First-principles data

At the DFT-LDA level, SrPt2SnGe [P4/nmm] (remark: doubtful: it includes the strain energy of another functional's geometry) shows a formation energy per atom of -0.8 eV per atom. According to r²SCAN, CsRbCdNiF6 [F-43m] (spins ferromagnetic) has a formation energy per atom of -2.7 eV per atom. According to rVV10, NbMo4PtAl2 [Pm] has a formation energy per atom of -0.2 eV per atom. According to PET-OMAD-S (machine-learned potential), InAl7N2As6 [Pmm2] has a formation energy per atom of -0.4 eV per atom. At the rMS-RPBEl level, NpCuNO [P4/nmm] (remark: doubtful: it includes the strain energy of another functional's geometry) shows a formation energy per atom of -0.8 eV per atom. At the SevenNet-l3i5 (machine-learned potential) level, YAuOTe [Cmme] shows a formation energy per atom of -1.8 eV per atom. According to GGA-PBEsol, Li3NiH6 [C2/m] (remark: doubtful: it relaxed to a cell whose proportions differ from the given one's by over 8%) has a formation energy per atom of -0.3 eV per atom. At the rev-vdW-DF2 level, GaAl5N5Sb [P3m1] shows a formation energy per atom of -1.2 eV per atom. According to GGA-PBEsol, UPdSb2 [P4/nmm] has a formation energy per atom of -0.4 eV per atom. According to AM05, hexagonal Ni3In has a formation energy per atom of -0.1 eV per atom. Experiment gives Ni3In (P63/mmc) a formation enthalpy of -0.1216 eV/atom (298.15 K, experimental value quoted from Schmid). At the GGA-PBEsol level, LiCoC4O4 [I-4m2] shows a formation energy per atom of -0.7 eV per atom. According to HSE, TaMoAuAl5 [Pmm2] has a formation energy per atom of -0.4 eV per atom. According to HSE, Sr4TaSbN2O6 [Amm2] has a formation energy per atom of -2.3 eV per atom. According to PET-OMat-S (machine-learned potential), V3NiS6 [R-3] has a formation energy per atom of -0.8 eV per atom. At the DFT-LDA level, SrIn [Pm-3m] (remark: doubtful: it includes the strain energy of another functional's geometry) shows a formation energy per atom of -0.5 eV per atom. At the AM05 level, LiNi3C [Pm-3m] (remark: doubtful: it includes the strain energy of another functional's geometry) shows a formation energy per atom of -0.1 eV per atom. According to GGA-PBEsol, HfCuSn [Pnma] has a formation energy per atom of -0.3 eV per atom. According to RPA@r2SCAN, ScRh [P4/mmm] has a formation energy per atom of -1.0 eV per atom. When ScRh (Pm-3m) is measured, the formation enthalpy is -189 kJ/mol (powder, direct synthesis calorimetry). According to GGA-PBEsol, a sheet of Hf2SSe3 has a formation energy per atom of -1.4 eV per atom. At the PET-OMat-S (machine-learned potential) level, ZrV3C2N2 [P-6m2] shows a formation energy per atom of -0.7 eV per atom. At the PBE+U level, Li5Fe2Cr5O12 [C2] shows a formation energy per atom of -2.2 eV per atom. According to GGA-PBEsol, LuAg2 [P6/mmm] has a formation energy per atom of -0.2 eV per atom. At the r²SCAN level, Sr2In2Se5 [Ima2] shows a formation energy per atom of -1.4 eV per atom. According to r2SCAN+D4+SOC, C18H12As4 [P-1] (remark: doubtful: it includes the strain energy of another functional's geometry) has a formation energy per atom of 0.2 eV per atom.